Calculated properties

crystal  space group  system  functional  remark  volume [Å³/atom]  experiment
CrPt12  Im-3  -  SevenNet-l3i5 (machine-learned potential)  not the ground state  16  -
As2SSe2  C2/m  at 0.5 GPa  PET-OMat-S+D3(BJ) (machine-learned potential)  -  22  -
K2AlF6  No. 164  at 20 GPa  WC  -  10  -
C10F8  P21/c  -  HSE06+D3(BJ)  -  13  volume = 11.76 Å³/atom (100 K, diffraction)
Au3Sn  No. 225  -  HSE06 hybrid DFT  -  19  -
ZnSiO3 (zinc metasilicate)  No. 161  -  HSE06 hybrid DFT  -  8  ZnSiO3 (C2/c): volume = 11.05 Å³/atom (diffraction)
Co2Pt2NiAl  C2/m  -1.5% uniaxial strain along [001]  PET-OMat-S (machine-learned potential)  -  13  -
CdTiGa2  No. 123  -  GGA-PBEsol  -  16  -
TaPt6Pb  No. 38  -  r2SCAN meta-GGA  -  16  -
LiNbN2  No. 166  -  DFT-LDA  -  12  -
ScTlSe2O8  P-3m1  -  HSE06 hybrid DFT  -  18  -
YAuO2  P63/mmc  -3% uniaxial strain along [11-20]  PET-OMAD-S+D3(BJ) (machine-learned potential)  -  16  -